Computed values

Formula	Symmetry	Case	Functional	Remark	Result	measured
γ-tin(II) fluoride(001) surface	P4_12_12	film thickness 10.3 Å	GGA-PBEsol	-	avg. NN distance rNN 2.089 angstrom; distance between the top and bottom atomic planes of the slab 8.089 angstrom; minimum interatomic distance 2.061 angstrom	-
Al4GaInN6	P3m1	-	HSE	-	calculated maximum gap around the Fermi energy 2.403 eV; calculated highest occupied to lowest unoccupied eigenvalue gap 2.403 eV	-
Ta2S5(010) surface	Pmmn	film thickness 7.3 Å	GGA-PBEsol	-	γ_surf 0.61 J m-2	-
WC-type niobium mononitride(11-20) surface	-	film thickness 8.9 Å	GGA-PBE	-	γ_surf 2.86 J m-2	-
NbTiCN	R3m	-	r²SCAN	-	DOS near EF (about ±0.4 eV) 0.331 states/eV per atom	-
argentous oxide	P4_2/nnm	magnesium substitutional on silver, -0.8% biaxial strain in the (001) plane, 1/16 doping	GGA-PBEsol	-	calculated maximum gap around the Fermi energy 0.217 eV; calculated highest occupied to lowest unoccupied eigenvalue gap 0.000 eV	undoped Ag2O (Pn-3m): band gap 1.2 eV
Ge2PBr	-	sheet	HSE	-	calculated maximum gap around the Fermi energy 1.748 eV; calculated highest occupied to lowest unoccupied eigenvalue gap 1.748 eV	-
ordered Ga0.5Al0.5P(11-20) surface	R3m	film thickness 11.6 Å	GGA-PBEsol	-	γ_surf 0.94 J m-2	-
Ge2SiC	Cm	-	r2SCAN+rVV10	-	DOS near EF (about ±0.4 eV) 0.154 states/eV per atom	-
carbon	-	substitutional silicon in a sheet, 1 of 32 replaced	RPBE	doubtful	electron affinity 4.04 eV	-
CdZnSSe	P3m1	(11-20) surface, 8.2 Å film	GGA-PBE	-	calculated energy gap 1.80 eV	Cd0.5Zn0.5S0.5Se0.5 (wurtzite, P63mc): band gap 2.43 eV (film, 300 K, optical transmission)
Hf2P3I3	Pm	-	GGA-PBEsol	-	DOS near EF (about ±0.2 eV) 0.189 states/eV per atom	-
Mg18Te17S	R3m	-	r²SCAN	-	lattice parameter a 13.62 angstrom; c-axis lattice parameter 22.18 angstrom	-
titanium(IV) selenide	-	antimony substitutional on titanium in a sheet, +3% in-plane biaxial strain, 25% Sb doping	GGA-PBEsol	-	height difference Δz between the highest and lowest atoms 3.128 angstrom; average distance from the dopant site to its 6 nearest neighbors 2.682 angstrom; relative variation of the area per atom 0.000 %	-
defect stannite ZnIn2Se4	I-42m	(101) surface, 10.2 Å film	r²SCAN	-	γ_surf 0.51 J m-2	-
GaIn5Se6	Cm	nanosheet, 1-layer slab	LDA	doubtful	electron affinity 4.65 eV	-